Computed values

ordered AlAs$_{0.25}$Sb$_{0.75}$ in I-42m, tetragonal; HSE06; calculated bandgap: 1.7 eV
SnMgSe$_{2}$ in R-3m, rhombohedral; r2SCAN; calculated bandgap: 0.6 eV
GaAlN2 in P4/nmm, +0.8% biaxial strain in the (001) plane; HSE06; calculated bandgap: 3.3 eV
BiSbO$_{3}$ in Pna2$_{1}$, orthorhombic, ε_[100] = -3%, uniaxial; LDA; calculated bandgap: 2.4 eV
Sr₂ScRuO₆ in Fm-3m, on the lattice of Ba2ScRuO6; PBEsol; calculated bandgap: 0.0 eV
BaAs$_{2}$Sb in C2/m, monoclinic; HISS; calculated bandgap: 0.9 eV
NiMo$_{3}$Nb$_{4}$ in Pmmm, orthorhombic; PBEsol; calculated bandgap: 0.0 eV
Ga$_{2}$Fe$_{2}$S$_{5}$ in P-3m1, trigonal, ε_[11-20] = -1.2%, uniaxial; optB86b-vdW (remark: not the ground state); calculated bandgap: 0.0 eV
GaV$_{2}$C in P6$_{3}$/mmc, hexagonal; PBEsol+DMFT; calculated bandgap: 0.0 eV
zinc-blende AlAs in F-43m, -0.5% biaxial strain in the (111) plane; HSE06; calculated bandgap: 2.1 eV [experimental value: unstrained AlAs (F-43m): band gap 2.16 eV (298 K)]
chalcopyrite BeSiAs$_{2}$ in I-42d, tetragonal; MS-B86bl; calculated bandgap: 1.3 eV
Zn$_{3}$Mg$_{2}$SSe$_{4}$ in R3m, rhombohedral, +1.6% equibiaxial strain in (10-10); HSE06; calculated bandgap: 2.5 eV
Hg2Br3I in Cm; DD-r2SCANH; calculated bandgap: 4.1 eV
KGeSb in P6$_{3}$mc, hexagonal; HISS; calculated bandgap: 1.0 eV
Be$_{4}$CdS$_{2}$Se$_{3}$ in Imm2, orthorhombic, ε_[010] = -3%, uniaxial; HSE06; calculated bandgap: 2.9 eV
BeCaBaSb$_{2}$ in Cmc2$_{1}$, orthorhombic, +1.6% biaxial strain parallel to (100), zero out-of-plane strain; HSE06; calculated bandgap: 0.7 eV
YCuP in P-6m2; HSE06; calculated bandgap: 0.0 eV
Al$_{4}$S$_{2}$TeSe$_{3}$ in P1, triclinic; evGW@r2SCAN; calculated bandgap: 4.0 eV
NbSrSbO$_{6}$ in Cm, monoclinic; HSE06; calculated bandgap: 4.7 eV
InAl4As4Sb in I-4m2, on the lattice of GaAl4As4Sb; PBEsol; calculated bandgap: 0.9 eV
VCdCaO$_{4}$ in Cm, monoclinic; revPBE0; calculated bandgap: 3.9 eV
Cu2HgSnSe3Te in Cm, -1.5% biaxial strain in the (010) plane, other dimensions held; HSE06 (remark: doubtful); calculated bandgap: 0.4 eV
ZnAgRbS$_{2}$ in C2/c, monoclinic; HSE06; calculated bandgap: 2.2 eV [experimental value: ZnAgRbS2 (alloy, I4/mmm): band gap 2.05 eV (UV-vis diffuse reflectance)]
vacancy-ordered double perovskite Cs2SnCl6 in Fm-3m; HSE06; calculated bandgap: 4.1 eV [experimental value: band gap 3.9 eV (vacancy-ordered double perovskite)]
ordered HgSe$_{0.625}$Te$_{0.375}$ in P3m1, trigonal; HISS; calculated bandgap: 0.0 eV
ZnSnS$_{2}$ in R3m, rhombohedral; r2SCAN+rVV10; calculated bandgap: 1.2 eV
InYS$_{2}$ in R-3m, rhombohedral; HSE06; calculated bandgap: 1.5 eV
CoCu4Sn in F-43m; HSEsol (remark: not the ground state); calculated bandgap: 0.0 eV
GaIrMg in I4mm, tetragonal, +1% equibiaxial strain in (001); HSE06; calculated bandgap: 0.0 eV
CuScSe$_{2}$ in C2/m, monoclinic; SCAN0; calculated bandgap: 2.4 eV
ordered Sn$_{0.125}$Si$_{0.375}$Ge$_{0.5}$ in P3m1, trigonal; PBEsol+SOC; calculated bandgap: 0.0 eV
MgBa$_{2}$S$_{2}$BrCl in I4mm, tetragonal; MS1; calculated bandgap: 3.1 eV